B1 silver monobromide by PET-OMat (a learned potential that was trained on PBE), at its own relaxed structure and not DFT's => formation enthalpy -0.3 eV per atom; vs measured: formation enthalpy -99.5 kJ/mol (cubic, 293 K)
paramelaconite (Cu₄O₃) by revPBE+D3 => unit cell dimension a 5.797 Å, c-axis lattice parameter 9.929 Å; vs measured: a = 5.837, c = 9.932 Å (paramelaconite)
Na2Mg(CO3)2 [R-3] by HSE06+D3 => V/N 10 A^3/atom; vs measured: volume 10.54 Å³/atom (diffraction)
orthorhombic diruthenium trisilicide by B3LYP => computed smallest valence-to-conduction band separation at the same k-point 1.45 eV; vs measured: band gap 0.7 eV (orthorhombic, resistivity vs temperature)
neodymium hexaboride [Pm3̄m, no. 221] by vdW-DF3-opt2 => rigidity modulus μ of the isotropic aggregate 111 GPa, aggregate Young's modulus 276 GPa, isotropic Poisson ratio ν 0.243, single-crystal elastic constant C11 473 GPa, single-crystal elastic constant C12 32.8 GPa, single-crystal elastic constant C13 32.8 GPa; vs measured: C11 469 GPa (single crystal, 200 K, ultrasonic), C12 73 GPa (single crystal, 200 K, ultrasonic)
potassium cadmium cyanide [Fd3̄m, no. 227] by optB88-vdW => unit cell dimension a 12.787 Å; vs measured: a = 12.87 Å (H1_1 (spinel type), diffraction)
full-Heusler SnMnPd₂ by LDA => V/N 15 A^3/atom; vs measured: volume 16.25 Å³/atom (diffraction)
yttrium iron garnet (Y₃Fe₅O₁₂) by r²SCAN => V/N 12 A^3/atom; vs measured: volume 11.84 Å³/atom (diffraction)